Simulation summary

Compound, Symmetry, Case, observed, Theory, Remark, Result
pre-perovskite PbTiO3, "I4/m, no. 87", +1.2% biaxial strain parallel to (001), "unstrained PbTiO3 (I4/m): volume 14.65 Å³/atom (293 K, diffraction)", DFT (PBEsol), -, cell volume per atom 14.7 Å^3/atom
LuMn6Sn6, P6/mmm, on the lattice of LuRe6Sn6, -, DFT (PBEsol), -, ⟨dNN⟩ 2.791 Å; mean distance between the manganese site and the 10 closest atoms 2.780 Å
Y6ScGaN8, P2/m, -, -, DFT (PBEsol), doubtful: the gap is so narrow that the bands may be inverted, hole effective mass mh* harmonically averaged over directions 0.363 m0
Mn2Pb5BiO10, "I4/mmm, no. 139", -, -, r2SCAN meta-GGA, -, total magnetic moment per atom 0.39 μ_B/atom
AgCl, P63mc, -, AgCl (Fm-3m): volume 21.33 Å³/atom (diffraction), GFN1-xTB (tight binding), -, cell volume per atom 27.7 Å^3/atom
Y3NbO7, "Cmmm, no. 65", at a pressure of 5 GPa, -, r2SCAN meta-GGA, -, cell volume per atom 13.0 Å^3/atom
FeCoNi2, R-3m, -1% biaxial strain in the (0001) plane, -, DFT (PBEsol), -, average DOS within approximately ±0.2 eV of the Fermi level 1.004 states/eV per atom; mean magnitude of the group velocity on the Fermi surface 3.200 10⁵ m/s; spin polarization near EF -62.36 %; maximum local spin moment 2.386 Bohr magnetons; strain energy Es 3.740 meV/atom; half-trace of the in-plane stress tensor (compression negative) -5.040 GPa
NaPb5, "P-421m, no. 113", -, -, PBEsol+D3(BJ), -, average DOS within approximately ±0.4 eV of the Fermi level 0.417 states/eV per atom